Simulation summary

Mg₂Ti₄CN (P3̄m1), under uniaxial strain of -3% in the [0001] direction, other dimensions fixed; WC; mean density of states in a window of roughly ±0.2 eV centred on EF: 0.705 states/eV per atom
MnMo₇ intermetallic (P4/mmm); v2-sregTM; mean density of states in a window of roughly ±0.2 eV centred on EF: 0.775 states/eV per atom; spin polarisation near the Fermi level: 29.75 %
TaFe4Cd (F-43m); DFT-PBEsol; elastic constant C44: 111.5 GPa; largest single-site spin moment (m_max): 1.681 μB; νH: 0.288; vL (polycrystal): 5.516 km/s; transverse sound velocity vt of the polycrystalline aggregate: 3.010 km/s; θD^el: 427.4 K
PtCo3Pd (Imm2), on the lattice of FeCo3Pd; HISS; mean density of states in a window of roughly ±0.2 eV centred on EF: 0.272 states/eV per atom; spin polarisation near the Fermi level: -30.72 %; largest single-site spin moment (m_max): 2.317 μB
monoclinic AgSbS₂ (C2/c), under biaxial strain of +2.4% in the (100) plane, other dimensions fixed; DFT-r2SCAN; average nearest-neighbor distance: 2.459 Å; shortest center-to-vertex distance in the S coordination polyhedron: 2.400 Å; distance from sulfur to the furthest atom in its first coordination sphere: 2.652 Å
La₂SnBr₂ (lanthanum tin bromide) (R3̄m); PET-OMat-S+D3(BJ) (machine-learned potential); ΔEf: -1.59 eV atom⁻¹
3R beta-CuCNS, under biaxial strain of -3% in the (101̄0) plane, other dimensions fixed; DFT-HSE06; calculated min. direct gap: 3.378 eV [observed: CuCNS (rhombohedral beta-CuCNS, R3m): smallest direct gap 3.84 eV (film, UV-vis absorption)]
TaHf₇N₄ (tantalum hafnium nitride) (P3m1); DFT-HSE06; mean density of states in a window of roughly ±0.4 eV centred on EF: 0.422 states/eV per atom